Computed values

monoclinic Sc2CrN3 in C2/m | HSE06 (remark: doubtful: the cell isn't fully relaxed) | volume 11 Å³ per atom
Sb2InGaS6 in R3 | r2SCAN | formation energy -0.5 eV per atom
Ta2TiSiC4 in P3m1 | PET-OMAD-S (machine-learned potential) | shear modulus (Hill average) 77.00 GPa | Young's modulus (Hill average) 204.2 GPa | elastic constant C11 308.8 GPa | elastic constant C12 133.6 GPa | elastic constant C13 134.9 GPa | elastic constant C33 338.7 GPa
cubic BaSrCrTaO6 in F-43m | r2SCAN (remark: not the ground state) | lowest optical phonon at the zone centre (negative if imaginary) 88.88 cm⁻¹
monoclinic Zn2HgSe2Te in Cm, +2.25% [100]/[010] shear strain | PET-MAD-S 1.6 (machine-learned potential) | lowest optical phonon at the zone centre (negative if imaginary) 26.51 cm⁻¹
orthorhombic NiNO2F6 in Cmmm, at 1.5 GPa | rVV10 | density of states within about 0.2 eV of the Fermi level 0.685 states/eV per atom | spin polarisation near the Fermi level -80.78 % | largest spin moment on one atom 0.365 μB
NbPd2 in Immm, -2% biaxial strain in the (100) plane | r2SCAN | lattice constant a 2.897 Å | lattice constant b 3.850 Å | lattice constant c 8.246 Å | density 11.04 g/cm³ | mean distance to the nearest neighbour 2.748 Å | shortest distance from Nb to its first shell of neighbours 2.749 Å
rhombohedral B4PAsSb2 in R3m, +0.5% uniaxial strain parallel to [11-20] | PBEsol | volume 15 Å³ per atom
AuIn2 in Fm-3m, -1.6% uniaxial strain along [111] | HISS | volume 23 Å³ per atom [expt.: unstrained AuIn2 (Fm-3m): volume 22.91 Å³/atom (diffraction)]
tetragonal Sr4MgAg in P4/mmm | HSE06 (remark: doubtful: it includes the strain energy of another functional's geometry) | formation energy -0.1 eV per atom
CsNaMoCl6 in P312, +2.4% biaxial strain in the (0001) plane | MACE-MPA-0 (machine-learned potential) (remark: without LO-TO splitting) | highest zone-center phonon frequency 303 cm⁻¹
rhombohedral BeCd2ZnS4 in R3m, +1.2% uniaxial strain parallel to [11-20] | PBEsol | static dielectric constant 10